First-principles data

At the r²SCAN level, Ba$_{2}$MnP$_{2}$O$_{8}$ in C2/m (biaxial ε$_{∥}$ = -1.6%, (001) plane) shows a cell volume per atom of 16.1 A^3/atom. Experiment gives unstrained Ba2MnP2O8 (P21/c) a volume of 14.89 Å³/atom (diffraction). At the PBEsol level, Na$_{2}$Li$_{2}$ZrS$_{2}$O$_{2}$ in C2/m shows a cell volume per atom of 14.8 A^3/atom. According to PET-OMat-S (machine-learned potential), δ2-molybdenum mononitride (under an applied pressure of 1.5 GPa) has a cell volume per atom of 10.0 A^3/atom. Measurements on MoN (P63mc) at ambient pressure find a volume of 10.01 Å³/atom (diffraction). At the PBEsol level, HfFeAl$_{5}$ in P4/mmm shows a cell volume per atom of 15.8 A^3/atom. At the PBEsol level, Ag$_{7}$Cu$_{3}$ in C2/m shows a cell volume per atom of 15.1 A^3/atom. At the PBEsol level, RbKCu2C4 in P-4m2 (at 4 GPa) shows a cell volume per atom of 19.2 A^3/atom. At the PET-OMat-S (machine-learned potential) level, Cu$_{6}$In$_{2}$SnSb in Pmm2 shows a cell volume per atom of 17.7 A^3/atom. At the r²SCAN level, VTiSi$_{4}$ in F222 (biaxial ε$_{∥}$ = +1.5%, (001) plane) shows a cell volume per atom of 13.6 A^3/atom. At the PET-OMAD-S (machine-learned potential) level, Na3BiSe4 in Cmmm shows a cell volume per atom of 25.1 A^3/atom. According to r²SCAN, Ti4CoCu in P4/mmm has a cell volume per atom of 14.8 A^3/atom. According to MACE-MPA-0 (machine-learned potential), chromium mononitride in P6$_{3}$mc has a cell volume per atom of 8.2 A^3/atom. In experiments on CrN (Fm-3m), the volume is 8.92 Å³/atom (diffraction). According to r²SCAN, CoAgAu$_{5}$ in R3m (ferromagnetic) has a cell volume per atom of 16.7 A^3/atom.